DFT results

When α-Hf is calculated with vdW-DF2, the compression modulus is 104 GPa. When it is measured, the bulk modulus is 109 GPa. We ran optB88-vdW on A15-type V₃Ge and found that its compression modulus is 186 GPa. Experiment gives V3Ge (Pm-3n) a bulk modulus of 170 GPa (300 K). When body-centered cubic K is calculated with PBE+D3, the compression modulus is 4 GPa. Measurements on it find a bulk modulus of 3.2 GPa (300 K). We ran PBE0, Reuss's bound, as under hydrostatic pressure on O'3-NaNiO₂ and found that its compression modulus is 123 GPa. Measurements on NaNiO2 (C2/m) find a bulk modulus of 119.6 GPa (monoclinic Jahn-Teller distorted layered, 290 K, high-pressure neutron powder diffraction). When chalcopyrite CdGeAs₂ is calculated with DFT-LDA, the compression modulus is 66 GPa. Measurements on it find a bulk modulus of 69.7 GPa. When hexagonal La2O3 in P-3m1 is calculated with vdW-DF-cx, the compression modulus is 123 GPa. Experimentally, it has a bulk modulus of 102 GPa (powder, high-pressure X-ray diffraction). We ran GGA-PBE on cubic CsPbCl₃ in Pm3̄m and found that its compression modulus is 22 GPa. In experiments on it, the bulk modulus is 20.5 GPa (cubic perovskite, single crystal, 323 K, adiabatic, Hill average from single-crystal elastic constants, ultrasonic pulse). We ran AM05 on zircon DyVO₄ and found that its compression modulus is 136 GPa. Measurements on it find a bulk modulus of 118 GPa (powder, high-pressure X-ray diffraction in boron nitride).